DFT results

crystal & space group & system & functional & remark & result & experimental value \\
\hline
chalcopyrite BeSiN2 & I-42d & +2.4% uniaxial strain along [001] & PBEsol & - & E(ε) − E(0) 4.560 meV/atom; uniaxial stress σ (positive in tension) 7.673 GPa & - \\
β′-AgZn & - & - & LDA & - & volume 14.5 Å3/atom & volume 15.72 Å³/atom (diffraction) \\
LiMg$_{2}$Ga & Fm$\bar{3}$m & - & vdW-DF-C09 & - & volume 18.4 Å3/atom & volume 17.72 Å³/atom (diffraction) \\
InB$_{5}$P$_{2}$Sb$_{4}$ & P3m1 & - & LDA & doubtful: it includes the strain energy of another functional's geometry & ΔE$_{f}$ 0.26 eV atom⁻¹ & - \\
MgZnO$_{2}$ & R$\bar{3}$m & - & rigid-ion Morse (force field) & - & total energy with respect to the Cmmm (form 1) structure -122.0 meV/atom & - \\
Nb3Al3C5 & P63/mmc & on the lattice of Hf3Al3C5 & PBE & - & DOS within ~0.4 eV of E$_{F}$ 0.327 states/eV per atom & - \\
InGaZnO$_{4}$ & R3m & +2% [11$\bar{2}$0] uniaxial strain, lateral dimensions fixed & PBEsol & - & E(ε) − E(0) 3.238 meV/atom; uniaxial stress σ (positive in tension) 4.752 GPa & - \\
SnGeTe$_{2}$ & R$\bar{3}$m & ε$_{biax}$ = +2.4% in the (0001) plane & LDA & - & E(ε) − E(0) 8.714 meV/atom; average in-plane stress (σ$_{xx}$ + σ$_{yy}$)/2 (tensile > 0) 1.950 GPa & - \\
B$_{2}$NP & P$\bar{6}$m2 & - & vdW-DF2 & without LO-TO splitting & maximum zone-center phonon frequency (no LO-TO splitting) 1295 1/cm & - \\
AlB6N7 & Fmm2 & - & PBE+D3(BJ) & - & direction-averaged hole mass m$_{h}$ (harmonic mean) 1.149 m_0 & - \\
Ba$_{3}$Ca & Pm$\bar{3}$m & - & PBEsol & - & ΔE$_{f}$ 0.11 eV atom⁻¹ & - \\
PbZnSSe & Amm2 & - & LDA & - & DOS within ~0.2 eV of E$_{F}$ 0.330 states/eV per atom; mean carrier speed at the Fermi energy 4.680 10⁵ m/s & - \\
CuAu-type NiPt & - & - & PBE & - & crystal density 15.73 g/cm^3; ⟨d$_{NN}$⟩ 2.642 Å; a-axis lattice constant 2.719 Å; c-axis lattice parameter 3.624 Å; mean distance between the nickel site and the 12 closest atoms 2.667 Å & - \\
W$_{4}$SeTe$_{7}$ & P3m1 & - & PET-OMat-S (machine-learned potential) & doubtful: it includes the strain energy of another functional's geometry & ΔE$_{f}$ -0.12 eV atom⁻¹ & - \\
CdZnC$_{4}$N$_{4}$S$_{4}$ & I$\bar{4}$ & under uniaxial strain of +2.4% in the [001] direction & PET-OMAD-S (machine-learned potential) & - & volume 20.6 Å3/atom & - \\
MgSn$_{3}$O$_{4}$ & P4mm & - & PBE+D3(BJ) & - & ΔE$_{f}$ -1.59 eV atom⁻¹ & - \\
Sb$_{2}$S$_{3}$ & R$\bar{3}$m & - & SevenNet-0+D3(BJ) (machine-learned potential) & - & polycrystalline shear modulus in the Voigt-Reuss-Hill approximation 13.87 GPa; modulus of elasticity (Hill average) 37.72 GPa; elastic tensor component C$_{11}$ 65.43 GPa; elastic tensor component C$_{12}$ 36.89 GPa; elastic tensor component C$_{13}$ 34.21 GPa; elastic tensor component C$_{33}$ 62.42 GPa & - \\
L12 Pd$_{3}$Fe & Pm$\bar{3}$m & - & PBEsol & - & volume 14.0 Å3/atom & - \\
Ba$_{2}$YFe$_{3}$O$_{8}$ & P4/mmm & - & PBE+U & - & max. atomic spin moment m$_{s}$ 4.170 μ_B & ordered moment 3.49 μB (for Fe, 295 K, neutron powder diffraction) \\
WVO$_{4}$ & P2/m & +1.5% [001] uniaxial strain, lateral dimensions fixed & PBE & - & magnetic moment 0.00 μB per atom & - \\
Sr$_{2}$TiNbO$_{6}$ & P4/mmm & under uniaxial strain of +1.6% in the [110] direction & PET-MAD-S 1.6 (machine-learned potential) & - & volume 12.7 Å3/atom & - \\
Y$_{4}$Sc$_{3}$InN$_{8}$ & P2/m & under uniaxial strain of +1% in the [001] direction & PBEsol & - & direction-averaged hole mass m$_{h}$ (harmonic mean) 0.428 m_0; E(ε) − E(0) 1.251 meV/atom; uniaxial stress σ (positive in tension) 3.262 GPa & - \\
TiSnS4 & Imma & -0.5% uniaxial strain along [001] & PBE & - & first-shell Sn bond distance (max.) 2.630 Å; avg. transverse strain ε$_{T}$ 0.146 % & - \\
tetragonal SiS$_{2}$ & I$\bar{4}$2d & ε$_{biax}$ = +1.6% in the (001) plane & PBE & - & E(ε) − E(0) 0.777 meV/atom; average in-plane stress (σ$_{xx}$ + σ$_{yy}$)/2 (tensile > 0) 0.396 GPa & - \\
ZrSiC$_{2}$ & P3m1 & ordered P3m1 structure with 12% unlike-atom pairs & MACE-MPA-0 (machine-learned potential) & - & volume 13.5 Å3/atom & - \\
ScInAlN3 & P3m1 & +1% biaxial strain in the (0001) plane & r²SCANh & - & computed band-gap energy 2.86 eV & - \\
La$_{2}$FeAl$_{8}$ & P4/mmm & - & PW91 & - & DOS within ~0.4 eV of E$_{F}$ 0.469 states/eV per atom & - \\
TaWO$_{4}$ & Cmmm & - & PBE & without LO-TO splitting & maximum zone-center phonon frequency (no LO-TO splitting) 674 1/cm & - \\
ZnCdGa4Se8 & C2 & on the lattice of ZnCdAl4Se8 & PBEsol & - & direction-averaged hole mass m$_{h}$ (harmonic mean) 0.276 m_0 & - \\
CdZnS$_{2}$ & P3m1 & - & PBE & - & volume 22.9 Å3/atom & - \\
nickeline (NiAs) & P6$_{3}$/mmc & - & PBEsol & - & wavenumber of the lowest-lying optical phonon at the Brillouin zone centre (negative if imaginary) 123.1 1/cm & - \\
ScIn$_{3}$O$_{6}$ & R3 & in the In$_{3}$GaO$_{6}$ lattice & PBEsol & - & ⟨d$_{NN}$⟩ 2.066 Å; mean distance between the scandium site and the 6 closest atoms 2.094 Å & - \\